Calculated properties

Calculations on Sn5GeSi4C2 in Cm with r2SCAN yield a volume of 21.8 Å³ per atom.
Calculations on bismuthinite (Bi2S3) in Pnma with PET-OMat-S+D3(BJ) (machine-learned potential) yield a volume of 24.2 Å³ per atom. In the lab, it shows a volume of 25.11 Å³/atom (diffraction).
With rev-vdW-DF2, we obtain for Hf3Sn in Pm-3n (in the Nb3Sn lattice) a computed band gap of 0.00 eV.
Calculations on LiO8 in Cm with r2SCAN yield a shortest distance from Li to its first shell of neighbours of 2.030 Å and a longest distance from Li to its first shell of neighbours of 2.239 Å.
With r2SCAN, we obtain for TiS (titanium monosulfide) in Pnma (in the TiSe lattice) a mean distance to the nearest neighbour of 2.462 Å and a mean distance from the S site to its 6 nearest neighbours of 2.628 Å.
With PET-OMAD-S (machine-learned potential), we obtain for CdMgP4Si2 in I-4 a volume of 20.8 Å³ per atom.
With MVS, we obtain for Al2As5GaIn2 in R3m (in the In2GaAl2P5 lattice) a computed band gap of 1.60 eV.
With r2SCAN, we obtain for CaO2Zn in P4/mmm a volume of 12.2 Å³ per atom.
Calculations on B2C2La in I4/mcm (in the YB2C2 lattice) with r2SCAN yield a density of states within about 0.2 eV of the Fermi level of 0.155 states/eV per atom.
Calculations on Sr2CuAgF8 in Fmmm with HSEsol yield a volume of 14.4 Å³ per atom.
With PBEsol, we obtain for Mg2Cu3In in Cmmm a density of states within about 0.2 eV of the Fermi level of 0.219 states/eV per atom.
Calculations on Ag2CuMg in I4/mmm (under biaxial strain of +1.2% in the (110) plane) with r²SCAN+SOC yield a volume of 16.2 Å³ per atom.
Calculations on MoRh in P2/m (in the NbRh lattice) with PBEsol (remark: without LO-TO splitting) yield a highest zone-center phonon of 201 cm⁻¹.
With r²SCAN+D3(BJ)-ATM, we obtain for Al3As2CuSe2 in P-4m2 (remark: without LO-TO splitting) a highest zone-center phonon of 408 cm⁻¹.
With PBEsol+DMFT, we obtain for NiPd5V2 in I4/mmm a computed band gap of 0.00 eV.
Calculations on Ca3O8Zn5 in P3m1 with r2SCAN yield a computed band gap of 1.53 eV.
Calculations on full-Heusler AlCo2Mn (under biaxial strain of -1.2% in the (111) plane) with CHGNet 0.3.0 (machine-learned potential) yield a lowest optical phonon at the zone centre (negative if imaginary) of 161.6 cm⁻¹.
With PBEsol, we obtain for ClCs2ORb in P4/mbm an elastic Debye temperature of 131.2 K.
With PBEsol, we obtain for VGaF6 in R-3 (+1.5% biaxial strain in the (0001) plane) a lowest optical phonon at the zone centre (negative if imaginary) of 108.3 cm⁻¹.
Calculations on Ca6S6Se2Sn in Fm-3m with HSE06 yield a lowest optical phonon at the zone centre (negative if imaginary) of 91.36 cm⁻¹.
With SevenNet-l3i5 (machine-learned potential), we obtain for AlRh2Sc in Immm a volume of 15.2 Å³ per atom.
Calculations on BaMgAs2 in P-6m2 with OFR2 yield a formation energy of -0.80 eV per atom.
Calculations on NbRb2S6Ta in Imm2 with PBEsol yield a formation energy of -1.03 eV per atom.
Calculations on Sb2Se5Si2Te in P1 with M06-SX yield a computed smallest direct gap of 1.278 eV.
With PBEsol, we obtain for ClO2Rb in Cmcm ([001], [100] shear strain component = +5.4%) a computed band gap of 2.33 eV.
Calculations on Ga3In2N5 in Imm2 with PET-OMat-S (machine-learned potential) yield a volume of 13.4 Å³ per atom.
With SevenNet-l3i5 (machine-learned potential), we obtain for Ag5SrZn in I-4m2 an elastic constant C44 of 15.02 GPa and a Poisson's ratio (Hill average) of 0.404.
With DD-r²SCANH, we obtain for YHfTaO6 in P42nm a computed band gap of 5.92 eV.
Calculations on AlLaMgPb2 in P3m1 with r2SCAN yield a volume of 29.2 Å³ per atom.
Calculations on CN3Nb3Ti in Pm-3m with HSEsol yield a computed band gap of 0.00 eV.
Calculations on Ge2P4RuSn2 in P1 with HSE06 yield a density of 5.637 g/cm³, a mean distance to the nearest neighbour of 2.410 Å, a lattice constant a of 5.196 Å, a lattice constant b of 6.004 Å, a lattice constant c of 6.498 Å and a mean distance from Ge to its 4 nearest neighbours of 2.437 Å.
With TM, we obtain for AsN2NbTa2 in Amm2 a density of states within about 0.2 eV of the Fermi level of 0.078 states/eV per atom.